Simulation summary

We ran PBEsol on NiCoRuSi6 in P3m1, #156 (at 10 GPa) and found that its D(E) averaged from about 0.2 eV below to about 0.2 eV above EF is 0.333 states/eV per atom.

We ran PBE on a sheet of Bi3SbSe6 and found that its formation energy is -0.35 eV/atom.

We ran PBE on Bi2Pt in P31m, #157 and found that its volume is 27.1 Å³/atom. Measurements on Bi2Pt (Pa-3) find a volume of 25.08 Å³/atom (diffraction).

When Mo3WSeTe7 in Pm, #6 (+2.4% biaxial strain in the (001) plane) is calculated with r2SCAN+rVV10, the D(E) averaged from about 0.4 eV below to about 0.4 eV above EF is 0.342 states/eV per atom.

When Mg3Zn2O5 in R-3m (+1.5% uniaxial strain along [0001]) is calculated with PBE, the hole effective mass mh* harmonically averaged over directions is 1.183 m_e, the strain energy is 1.836 meV/atom and the applied uniaxial stress (σ > 0 for tension) is 4.168 GPa.

We ran rev-vdW-DF2 on MoTiZr2S8 in P2/m, #10 and found that its volume is 20.0 Å³/atom.

When MoTi3Si3Ge in Pmm2, #25 (+1.2% biaxial strain in the (001) plane) is calculated with LDA, the calculated energy gap is 0.00 eV.

When Ga6PAs3Sb2 in P3m1, #156 is calculated with PBEsol (remark: doubtful: it includes the strain energy of another functional's geometry), the formation energy is -0.04 eV/atom.

We ran PBEsol on TaZrSiGe in Pmm2, #25 and found that its D(E) averaged from about 0.2 eV below to about 0.2 eV above EF is 0.442 states/eV per atom.

When AlMo in Cmmm, #65 is calculated with PBE, the D(E) averaged from about 0.2 eV below to about 0.2 eV above EF is 0.584 states/eV per atom, the Fermi-surface average of vF is 6.074 10⁵ m/s, the arithmetic mean of the Voigt and Reuss shear moduli is 78.09 GPa, the polycrystalline Young's modulus (Hill) is 204.2 GPa, the VRH Poisson's ratio is 0.308 and the longitudinal sound velocity vl (polycrystalline) is 6.500 km/s.

When Na2Al2SiSn in P4mm, #99 is calculated with PET-OMat-S (machine-learned potential), the bulk modulus is 33 GPa.

When AlB2N2P in P3m1 is calculated with rev-vdW-DF2, the formation energy is -0.72 eV/atom.

We ran PBE on CuNi in Cmmm, #65 and found that its volume is 11.4 Å³/atom.

When SrCaRu2O6 in Amm2 (-3% uniaxial strain along [010], other dimensions held) is calculated with PBE, the D(E) averaged from about 0.2 eV below to about 0.2 eV above EF is 0.704 states/eV per atom.

We ran PBE on CoWSi in Amm2, #38 (-1.6% uniaxial strain along [010]) and found that its a is 7.598 Å, its lattice parameter b is 4.766 Å, its unit cell dimension c is 8.121 Å, its volumetric mass density is 12.23 g cm⁻³, its average distance from each atom to its closest neighbor is 2.420 Å and its smallest first-neighbour distance of cobalt is 2.252 Å.

When cubic Rh2CuO4 (-0.75% uniaxial strain along [110]) is calculated with AM05, the max. atomic spin moment ms is 0.136 μ_B. In the lab, unstrained Rh2CuO4 (tetragonally distorted spinel, I41/amd) shows an ordered moment of 0.56 μB (powder, for Cu, 4 K, neutron scattering).